{"formula": "NiAs-type PtSn", "sg": "P63/mmc", "xc": "DFT-r2SCAN", "lattice constant a [Å]": 4.137, "length of lattice vector c [Å]": 5.475, "experiment": "a = 4.111, c = 5.446 Å (niggliite)"}
{"formula": "berthierite (FeSb2S4)", "xc": "optB88-vdW", "lattice constant a [Å]": 11.316, "b lattice parameter [Å]": 3.655, "length of lattice vector c [Å]": 13.774, "experiment": "a = 11.385, b = 3.765, c = 14.147 Å (orthorhombic berthierite, Pnma setting, powder XRD, on the paper's own axes)"}
{"formula": "Sr2ZnSn2OS6", "sg": "#113", "xc": "SCAN", "lattice constant a [Å]": 9.659, "length of lattice vector c [Å]": 6.335, "experiment": "a = 9.664, c = 6.33 Å (tetragonal)"}
{"formula": "stephanite (Ag5SbS4)", "xc": "r2SCAN+rVV10", "lattice constant a [Å]": 7.783, "b lattice parameter [Å]": 12.312, "length of lattice vector c [Å]": 8.580, "experiment": "a = 7.84, b = 12.47, c = 8.54 Å (diffraction, on the paper's own axes)"}
{"formula": "blue vitriol (CuSO4·5H2O)", "xc": "PBE0", "lattice constant a [Å]": 5.958, "b lattice parameter [Å]": 6.053, "length of lattice vector c [Å]": 11.049, "α [deg]": 77.72, "β [deg]": 82.23, "lattice angle γ [deg]": 73.15, "experiment": "a = 5.968, b = 6.096, c = 10.637 Å (single crystal, 100 K, single-crystal X-ray diffraction, on the paper's own axes)"}
{"formula": "pyrite-type PtAs2", "xc": "r2SCAN+D3", "lattice constant a [Å]": 5.979, "experiment": "a = 5.95 Å (C2 (pyrite type), diffraction)"}
{"formula": "tetragonal V5Si3", "xc": "DFT-r2SCAN", "lattice constant a [Å]": 9.351, "length of lattice vector c [Å]": 4.697, "experiment": "a = 9.429, c = 4.757 Å"}
{"formula": "Tl3AsS4", "sg": "#62", "xc": "RPBE", "remark": "it relaxed far from the starting structure", "lattice constant a [Å]": 9.978, "b lattice parameter [Å]": 12.371, "length of lattice vector c [Å]": 9.698, "experiment": "a = 8.894, b = 10.855, c = 9.079 Å (diffraction, on the paper's own axes)"}